Computed values

DFT (r2SCAN) predicts that the potassium lead oxide K4PbO4 (space group #121) has a net magnetization of 0.0 μ_B/atom. DFT (r2SCAN) gives the yttrium copper arsenide YCu2As2 (space group #139) a formation energy from the elements of -0.6 eV per atom. DFT (r2SCAN) predicts that the sodium barium tantalum oxide NaBaTa2O6 (space group #123) has a bulk modulus B of 203 GPa. DFT (r2SCAN) predicts that the manganese rhodium arsenide MnRhAs (space group #189) has a net magnetization of 0.0 μ_B/atom. DFT (PBE) gives YBi2O4I (space group #123) a cell volume per atom of 19 Å^3/atom. Experimentally, it has a volume of 18.14 Å³/atom (diffraction). DFT (r2SCAN) predicts that the osmium tantalum sulfide OsTa3S6 (space group #182) has a ρ_calc of 9.00 g/cm^3, a cohesive energy of the solid of 6.02 eV per atom and a density of states at the Fermi level of 0.351 per eV per atom. r2SCAN+rVV10 predicts that PaON (space group #216) has a net magnetization of 0.0 μ_B/atom. DFT (PBE) gives Rb2WO4 (space group Cmcm) a formation energy from the elements of -2.2 eV per atom. DFT (r2SCAN) predicts that Li2CdSiSe2S2 (space group Pmn21) has a formation energy from the elements of -1.1 eV per atom. r2SCAN+U gives the rubidium cobalt fluoride RbCo2F6 (space group #74) a net magnetization of 0.1 μ_B/atom. DFT (r2SCAN) gives LaNi2In intermetallic (space group #51) a ρ_calc of 7.97 g/cm^3, an energy relative to the most stable decomposition products of 4 meV per atom, a cohesive energy of the solid of 4.33 eV per atom and a density of states at the Fermi level of 0.51 per eV per atom. hybrid DFT (HSE06) gives Mn3Fe2GeO8 (space group #160) a Heyd–Scuseria–Ernzerhof (HSE06) energy gap Eg of 1.25 eV. r2SCAN+D4 gives Ti2SbTe2 (space group P-3m1) a ρ_calc of 6.08 g/cm^3, an energy relative to the most stable decomposition products of 81 meV per atom and a density of states at the Fermi level of 0.58 per eV per atom. r2SCAN+U gives the sodium iron oxide NaFe2O3 (space group #7) a net magnetization of 0.0 μ_B/atom. r2SCAN+rVV10 gives SrCaPb intermetallic (space group #62) a ρ_calc of 5.28 g/cm^3, an energy relative to the most stable decomposition products of -45 meV per atom and a cohesive energy of the solid of 3.18 eV per atom. a learned potential, on a structure that the potential relaxed and DFT didn't predicts that Mg2NiRu3Sn2 intermetallic (space group #115) has a MLIP-relaxed volume (no DFT relaxation) of 15.09 Å^3/atom, a MLIP formation energy (MLIP-relaxed structure, no DFT relaxation) of -0.222 eV per atom and a machine-learned force field energy above the hull of competing phases (MLFF-optimised geometry, not optimised by DFT) of -8 meV per atom.